[r²SCAN] LiTaCoAl [F4̄3m, #216]: energy of formation = -0.31 eV/atom
[r2SCAN+rVV10] CoTeBr [C2/m, #12], ultrathin sheet, 1 layer: energy of formation = -0.35 eV/atom
[HSE] SrLa₃Pd₄As₄ [C2/m, #12]: energy of formation = -1.42 eV/atom
[SCAN] Nb2MoGe2 [P4/mbm] (remark: doubtful: it includes the strain energy of another functional's geometry): energy of formation = -0.38 eV/atom
[r²SCAN] La₄SbSe₂S [Fmmm, #69]: energy of formation = -2.10 eV/atom
[HSE] Hf₃Co₂Si₃ [Cmcm, #63]: energy of formation = -0.74 eV/atom
[rVV10] ScTl₅S₄ [C2/m, #12], ultrathin sheet, 1 layer: energy of formation = -0.73 eV/atom
[HSE] AgF₂ (silver(II) fluoride) [Pbcn, #60] (remark: doubtful: it includes the strain energy of another functional's geometry): energy of formation = -0.98 eV/atom; vs experiment: AgF2 (Pbca): formation enthalpy = -360.1 kJ/mol (at 298 K, from a thermochemical table)
[r2SCAN+rVV10] Sc₆HfZr [Pmm2, #25] (remark: doubtful: it includes the strain energy of another functional's geometry): energy of formation = 0.02 eV/atom
[LDA] Hf₇TiC₈ [C2/m, #12]: energy of formation = -1.05 eV/atom
[r²SCAN] Sn₂Si₅C [Pm, #6]: energy of formation = 0.33 eV/atom
[SOGGA] HfRuFeGa [F-43m] (remark: doubtful: it includes the strain energy of another functional's geometry): energy of formation = -0.44 eV/atom
[r2SCAN+D3(BJ)] BiI₂Br [P1, #1]: energy of formation = -0.87 eV/atom
[r2SCAN+D3(BJ)-ATM] Zr₃Al₂O [P4₁32, #213]: energy of formation = -1.35 eV/atom
[MACE-MPA-0 (machine-learned potential)] HfSTe [P3m1] (remark: doubtful: it includes the strain energy of another functional's geometry): energy of formation = -1.21 eV/atom
[r2SCAN+SOC] Ta₅W₄Pd [P4/mmm, #123] (remark: doubtful: it includes the strain energy of another functional's geometry): energy of formation = -0.11 eV/atom
[r2SCAN+D3(BJ)-ATM] PdPtPTe₃ [C2/m, #12]: energy of formation = -0.27 eV/atom
[LDA] Co3Ni2Ag3 [Cmmm]: energy of formation = 0.39 eV/atom
[PET-MAD-S 1.6+D3(BJ) (machine-learned potential)] Zr₄N₄At₃I [Fmm2, #42]: energy of formation = -1.67 eV/atom
[GAM] Pt₆AuCu₅ [Immm, #71] (remark: doubtful: it includes the strain energy of another functional's geometry): energy of formation = -0.05 eV/atom
[r2SCAN+rVV10] Fe₅CoNi₄ [P4/m, #83] (remark: doubtful: it includes the strain energy of another functional's geometry): energy of formation = -0.08 eV/atom
[PET-OMAD-S (machine-learned potential)] Ta4AuC3 [P63/mmc]: energy of formation = -0.63 eV/atom
[SOGGA] Sr2Ag3In6 [P-62m] (remark: doubtful: it includes the strain energy of another functional's geometry): energy of formation = -0.26 eV/atom
[MS0] LiZrAu₄ [F4̄3m, #216]: energy of formation = -0.39 eV/atom